Calculated properties

Task: estimate the DFT-r2SCAN result for alpha-titanium silicocarbide.
Answer: surface energy of the lowest termination of the easiest face 2.07 J/m² and work function of the lowest termination of the easiest face 4.01 eV

Task: estimate the r2SCAN+rVV10 result for the (1 0 0) face of Ag2SiTe3 in Imm2, No. 44.
Answer: ionization energy 5.1 eV

Q: What does DFT-r2SCAN give for CaMg15Nb32O96 in C2, No. 5?
A: The net magnetic moment is 0.0 μB/atom.

Task: estimate the DFT-r2SCAN result for Rh2Bi3 in P63/mmc.
Answer: shear modulus 22 GPa and Young's modulus 61 GPa

Q: What does r2SCAN, against HSE06's band edges give for a Cr dopant on a Si site in Zn2Si2SbAs3 in C2, No. 5?
A: The defect's acceptor level, above the valence-band top is 0.63 eV and the defect's deepest level, from the nearer band edge is 0.63 eV.

Q: What does DFT-r2SCAN give for the (201) surface of ScZr2Sb in P42/mmc?
A: The surface energy is 1.3 J/m2.

Task: estimate the DFT-r2SCAN result for L21 ThAu2In.
Answer: net magnetic moment 0.0 μB/atom

Task: estimate the DFT-r2SCAN result for Nb4VNi4P4 in I4/m, No. 87.
Answer: volume 13 Å³/atom

Q: What does DFT-HSE06 give for Ba6Fe8S15 in I4/m, No. 87?
A: The calculated least direct gap is 1.18 eV.

Task: estimate the DFT-HSE06 result for Ca8Mn8ZrSi7O32 in Cm, No. 8.
Answer: volume 13 Å³/atom

Task: estimate the DFT-r2SCAN result for the (111) surface of Sc2SbS in Pnma (remark: on (111), with the saddle 0.52 eV below the gas).
Answer: barrier to splitting gaseous NH3 in r2SCAN 0.00 eV

Task: estimate the r2SCAN+rVV10 result for the (2-1-13) face of Pd20Te7 in R-3, No. 148.
Answer: surface energy 1.2 J/m2

Task: estimate the DFT-r2SCAN result for the (1 3 1) face of Fe2Co3Al in Cmmm, No. 65.
Answer: surface energy 2.6 J/m2

Task: estimate the DFT-r2SCAN result for interstitial H in LaNi5As3 in Cmcm (remark: in a cell of 36 atoms).
Answer: binding energy of one added H atom -0.19 eV and volume that one added H atom takes up 3.3 Å³

Task: estimate the DFT-r2SCAN result for the (10-10) face of Sr3Ag2 in R-3, No. 148.
Answer: surface energy 0.5 J/m2

Task: estimate the DFT-r2SCAN result for the (101) surface of GdIrGe in Pnma.
Answer: work function 2.8 eV

Task: estimate the DFT-r2SCAN result for Ir2NbAl in P4/mmm, No. 123.
Answer: bulk modulus 266 GPa

Q: What does r2SCAN+rVV10 give for Sb2S in P-3m1?
A: The formation energy is -0.1 eV/atom.

Task: estimate the BEEF-vdW result for Tb2Ni2Sn in Immm (compare: mixture).
Answer: formation energy in BEEF-vdW -0.591 eV per atom, spread of the formation energy over BEEF-vdW's ensemble 0.070 eV per atom, spread of the energy above the mixture of its competing phases 22 meV per atom and share of the ensemble in which it lies below the mixture of its competing phases 74 %

Q: What does r2SCAN+rVV10 give for GeSeS in P2_1/c, No. 14?
A: The volume is 26 Å³/atom.

Task: estimate the DFT-r2SCAN result for Na2VO3 in Pnma, No. 62.
Answer: density 3.31 g/cm³, energy above competing phases 29 meV/atom and cohesive energy 4.89 eV/atom

Q: What does DFT-r2SCAN give for the (10-10) face of IrGe4 in P3_121, No. 152?
A: The surface energy is 1.1 J/m2.

Task: estimate the DFT-r2SCAN result for wurtzite lithium bromide.
Answer: electronic permittivity by r2SCAN 2.68
When LiBr (Fm-3m) is measured, the electronic permittivity is 3.19 (square of refractive index, labelled sodium D line).

Q: What does DFT-r2SCAN give for the (01-12) surface of Pt2Au in P-3m1?
A: The work function is 5.4 eV.

Task: estimate the DFT-r2SCAN result for the (010) surface of HfTa11Si24 in C2.
Answer: surface energy 2.4 J/m2

Q: What does DFT-r2SCAN give for SmPt2Zn3 in P6/mmm?
A: The volume is 17 Å³/atom.

Task: estimate the r2SCAN+rVV10 result for Y6GeS4 in Cmcm, No. 63.
Answer: bulk modulus 88 GPa

Task: estimate the DFT-r2SCAN result for BeAl2SiP4 in I-42m, No. 121.
Answer: density 2.40 g/cm³, energy above competing phases 30 meV/atom and cohesive energy 4.23 eV/atom

Task: estimate the DFT-r2SCAN result for Y2O2(TeO3) in P21/c.
Answer: density 4.87 g/cm³, energy above competing phases 47 meV/atom and cohesive energy 5.96 eV/atom

Task: estimate the DFT-r2SCAN result for FeB in Cmcm.
Answer: volume 8 Å³/atom
Experimentally, FeB (Pnma) has a volume of 8.23 Å³/atom (300 K, diffraction).

Task: estimate the DFT-r2SCAN result for the (2 1 0) face of Ta2Au in P4_2/mnm, No. 136.
Answer: surface energy 2.5 J/m2

Task: estimate the DFT (LDA) result for Ga3AlN4 in Pm.
Answer: formation energy -1.0 eV/atom